We ran DFT-PBE on hexagonal molybdenum phosphide (remark: without LO-TO splitting) and found that its highest optical phonon frequency at Γ is 398 cm^-1. When it is measured, the highest zone-centre phonon is 409 cm⁻¹ (single crystal, Raman at room temperature).
We ran DFT-PBEsol on AlGa2N3 [P3m1, No. 156] (+1% (0001) biaxial strain) and found that its conduction-band effective mass is 0.19 m₀.